Calculated properties

orthorhombic Ba2As2O7 (Imma); PBEsol; ΔEf: -1.85 eV per atom
trigonal Ga2BP3 (P3m1), (0001) plane strained biaxially by -2.25%; TPSSh; theoretical energy gap: 1.23 eV
orthorhombic Ti2N (Pmmn); PET-OMat-S (machine-learned potential); average volume per atom: 12.6 Å3/atom [measured: Ti2N (I41/amd): volume 12.58 Å³/atom (diffraction)]
Ca2IrCuN2 (Pmmm); r²SCAN; lattice parameter a: 3.693 Å; lattice constant b: 3.706 Å; c lattice constant: 6.983 Å; density: 6.324 g/cm^3; mean nearest-neighbour (NN) spacing: 2.070 Å
cubic RuLaNaH6 (F-43m); r2SCAN+SOC; direction-averaged hole mass mh (harmonic mean): 3.402 m_0
tetragonal MoTiZr (I4mm); MACE-MPA-0 (machine-learned potential); ΔEf: -0.03 eV per atom
rhombohedral Sc4SrBa2O9 (R-3m); rigid-ion Morse (force field) (remark: doubtful: the cell and its end members may not have kept one structure); energy relative to the composition-weighted average of Ba3Sc4O9 and Sr3Sc4O9 in their R-3m forms: 17.75 meV/atom
tetragonal TiSrSb (I4/mmm), (110) plane strained biaxially by +0.5%; r²SCAN; relative change in the (110) interplanar spacing: -0.180 %